1. Sc<sub>4</sub>Sb<sub>3</sub>Se [Pmm2, no. 25]: PET-OMat-S (machine-learned potential) atomic volume 25.0 Å³/atom
2. CoPt<sub>6</sub>Cu<sub>5</sub> [Immm, no. 71]: DFT (r2SCAN) atomic volume 13.5 Å³/atom
3. In4STe5 [C2/m]: DFT (PBEsol) atomic volume 28.6 Å³/atom
4. AuTl [Pnma]: OFR2 atomic volume 23.2 Å³/atom
5. Hf<sub>5</sub>Te<sub>4</sub> [I4/m, no. 87]: DFT (r2SCAN) atomic volume 24.2 Å³/atom
6. TiNb3C4 [Pmm2]: PET-OMat-S (machine-learned potential) atomic volume 12.4 Å³/atom
7. LiICl2 [P63/mmc]: DFT (LDA) atomic volume 25.0 Å³/atom
8. TaRu2CrN4 [R3m]: DFT (r2SCAN) atomic volume 10.1 Å³/atom
9. Pt<sub>2</sub>ZnGe<sub>2</sub> [P-3m1, no. 164], at 6 GPa: hybrid DFT (HSE06) atomic volume 16.2 Å³/atom
10. ordered Ba<sub>0.5</sub>Sr<sub>0.5</sub>Al<sub>2</sub>O<sub>2</sub>Se<sub>2</sub> [C222, no. 21]: DFT (PBEsol) atomic volume 22.1 Å³/atom
11. In3Te2 [R-3m], at 2 GPa: DFT (PBEsol) atomic volume 28.3 Å³/atom
12. Sc<sub>4</sub>AgNi<sub>2</sub>Li [R-3m, no. 166]: PET-OMat-S (machine-learned potential) atomic volume 17.7 Å³/atom
13. InTlCl6 [R-3]: DFT (PBEsol) atomic volume 25.1 Å³/atom
14. SnPt4S3Se7 [P3m1], -0.75% biaxial strain in the (0001) plane: r²SCAN+D3(BJ) atomic volume 21.2 Å³/atom
15. β-Zr [Im-3m, no. 229]: DFT (PBEsol) atomic volume 21.7 Å³/atom [lab value: volume = 23.72 Å³/atom (diffraction)]
16. Mg<sub>3</sub>STe<sub>2</sub> [Imm2, no. 44]: DFT (PBEsol) atomic volume 29.3 Å³/atom
17. V3Cr4 [R-3], at 2.5 GPa: BEEF-vdW atomic volume 12.1 Å³/atom
18. MgO: rev-vdW-DF2 atomic volume 9.7 Å³/atom [lab value: volume = 9.35 Å³/atom (300 K, diffraction)]
19. In4C3 [R-3m], +1.5% uniaxial strain along [11-20]: PET-MAD-S 1.6 (machine-learned potential) atomic volume 17.1 Å³/atom
20. ZrSnS<sub>4</sub> [Imm2, no. 44]: r²SCAN+rVV10 atomic volume 23.7 Å³/atom
21. Sr<sub>2</sub>Pd<sub>3</sub>ZnGe<sub>4</sub> [P-4m2, no. 115], under uniaxial strain of +0.5% in the [001] direction: r²SCAN+SOC atomic volume 19.9 Å³/atom
22. HfZr<sub>2</sub>PtAu<sub>2</sub>Al<sub>3</sub> [Amm2, no. 38], -1.5% (001) biaxial strain: optB88-vdW atomic volume 18.0 Å³/atom
23. tetragonal perovskite SrSnO<sub>3</sub>, -3% (001) biaxial strain: DFT (r2SCAN) atomic volume 12.8 Å³/atom [lab value: unstrained SrSnO3 (Pnma): volume = 13.07 Å³/atom (diffraction)]
24. RbRuTe<sub>2</sub> [C2/c, no. 15], at 1.5 GPa: MACE-MPA-0 (machine-learned potential) atomic volume 32.0 Å³/atom
25. AgAuGa<sub>2</sub>Te<sub>8</sub> [P-1, no. 2]: PET-MAD-S 1.6 (machine-learned potential) atomic volume 27.6 Å³/atom
26. Rb<sub>2</sub>AgLaCl<sub>6</sub> [Fm-3m, no. 225], -0.75% (110) biaxial strain: DFT (r2SCAN) atomic volume 32.2 Å³/atom
27. GaSb<sub>2</sub>Se [R3m, no. 160]: vdW-DF-cx atomic volume 26.8 Å³/atom
28. InSb [R-3m, no. 166]: PBEsol+D3(BJ) atomic volume 26.2 Å³/atom [lab value: InSb (F-43m): volume = 33.85 Å³/atom (diffraction)]
29. In [Pm-3n, no. 223]: DFT (PBEsol) atomic volume 26.2 Å³/atom [lab value: In (I4/mmm): volume = 26.14 Å³/atom (diffraction)]
30. PtSTe [F-43m, no. 216]: hybrid DFT (HSE06) atomic volume 25.0 Å³/atom
31. CO2 [C2/c], at 6 GPa: DFT (LDA) atomic volume 10.4 Å³/atom [lab value: CO2 (Pa-3) at ambient pressure: volume = 14.82 Å³/atom (150 K, diffraction)]
32. Ba<sub>2</sub>RuPbS<sub>6</sub> [P4/mmm, no. 123]: DFT (r2SCAN) atomic volume 25.3 Å³/atom